DFT results

Compound & Symmetry & Case & Functional & Result & experiment \\
\hline
MnPtTe2 & Pmma & -1% uniaxial strain along [100] & DFT-PBEsol & unit cell dimension a 5.461 Å; lattice constant b 4.140 Å; c 7.252 Å; theoretical density 10.23 g/cc; average distance from each atom to its closest neighbor 2.724 Å; min. Mn–1NN distance 2.714 Å & - \\
orthorhombic TiSnS$_{4}$ & Imma & +1% uniaxial deformation along [010] & DFT-PBE & unit cell dimension a 6.980 Å; lattice constant b 7.510 Å; c 10.33 Å; theoretical density 3.616 g/cc; average distance from each atom to its closest neighbor 2.482 Å; min. Ti–1NN distance 2.444 Å & - \\
wurtzite InSb & P63mc & +2% biaxial strain in the (0001) plane & DFT (r2SCAN) & unit cell dimension a 4.717 Å; c 7.542 Å; theoretical density 5.406 g/cc; average distance from each atom to its closest neighbor 2.856 Å; min. Sb–1NN distance 2.856 Å; largest Sb–ligand distance in the first coordination shell 2.873 Å & InSb (P63mc): a = 4.571, c = 7.522 Å (nanostructure, X-ray diffraction); unstrained InSb (cubic -43m, F-43m): density = 5770 kg/m³ \\
orthorhombic CuSeS & Pca2$_{1}$ & under biaxial strain of +1% in the (001) plane & DFT-PBE & unit cell dimension a 6.066 Å; lattice constant b 6.078 Å; c 5.951 Å; theoretical density 5.286 g/cc; average distance from each atom to its closest neighbor 2.294 Å; min. Se–1NN distance 2.213 Å & - \\
MnNiP & P-62m & -1.6% biaxial strain in the (0001) plane & DFT-PBE & unit cell dimension a 5.765 Å; c 3.514 Å; theoretical density 7.122 g/cc; average distance from each atom to its closest neighbor 2.234 Å; min. Mn–1NN distance 2.307 Å; largest Mn–ligand distance in the first coordination shell 2.680 Å & - \\
orthorhombic RbCoHfF$_{7}$ & Cmcm & - & PBE+U & unit cell dimension a 6.558 Å; lattice constant b 10.95 Å; c 8.277 Å & - \\
tetragonal ordered BaZr$_{0.5}$Ti$_{0.5}$O$_{3}$ & P4/mmm & under biaxial strain of -2.4% in the (001) plane & DFT-PBEsol & unit cell dimension a 5.626 Å; c 4.176 Å; theoretical density 6.405 g/cc; average distance from each atom to its closest neighbor 2.147 Å; min. Zr–1NN distance 2.054 Å; largest Zr–ligand distance in the first coordination shell 2.088 Å & - \\
trigonal Co$_{2}$NiSi$_{6}$ & P$\bar{3}$m1 & -2.4% uniaxial deformation along [0001] & DFT-PBE & unit cell dimension a 3.824 Å; c 9.144 Å; theoretical density 4.948 g/cc; average distance from each atom to its closest neighbor 2.290 Å; min. Si–1NN distance 2.262 Å; largest Si–ligand distance in the first coordination shell 2.715 Å & - \\